Computed values

Task: estimate the PET-OMat-S+D3(BJ) (machine-learned potential) result for orthorhombic BaSrZn2O2S2 [Amm2] (-0.75% equibiaxial strain in (001)).
Answer: average volume per atom 18 Å^3/atom

Q: What does MEAM (force field) give for monoclinic Mn3Co2Ni7 [P2/m] (-0.8% equibiaxial strain in (001))?
A: The average volume per atom is 11 Å^3/atom.

Task: estimate the DFT-LDA result for tetragonal Ba2Cu3O4Cl2 [I4/mmm].
Answer: average volume per atom 18 Å^3/atom
In experiments on it, the volume is 19.10 Å³/atom (diffraction).

Task: estimate the DFT-LDA result for trigonal ZrTaS3Te [P3m1].
Answer: average volume per atom 20 Å^3/atom

Task: estimate the PET-OMat-S (machine-learned potential) result for rhombohedral copper aluminum sulfide [R3m].
Answer: average volume per atom 19 Å^3/atom
In the lab, CuAlS2 (I-42d) shows a volume of 18.57 Å³/atom (diffraction).

Task: estimate the GGA-PBE result for cubic niobium diarsenide [Pa-3].
Answer: average volume per atom 22 Å^3/atom
When NbAs2 (C2/m) is measured, the volume is 18.01 Å³/atom (295 K, diffraction).

Q: What does GGA-PBEsol give for tetragonal Sr2ZrRuO6 [I4/m]?
A: The average volume per atom is 13 Å^3/atom.

Q: What does GGA-PBEsol give for hexagonal zinc telluride [P6222]?
A: The average volume per atom is 25 Å^3/atom.
Experiment gives ZnTe (F-43m) a volume of 28.22 Å³/atom (diffraction).

Q: What does PET-OMat-S (machine-learned potential) give for GaAlAs2 [P3m1]?
A: The average volume per atom is 24 Å^3/atom.

Q: What does MACE-MPA-0+D3(BJ) (machine-learned potential) give for InAlAsSb [Pmm2] (+2.4% uniaxial strain along [001])?
A: The average volume per atom is 29 Å^3/atom.

Task: estimate the GGA-PBE result for tetragonal Sr2HfPbO6 [P4/mmm].
Answer: average volume per atom 15 Å^3/atom

Task: estimate the PET-OMat-S (machine-learned potential) result for L12 AuAg3.
Answer: average volume per atom 18 Å^3/atom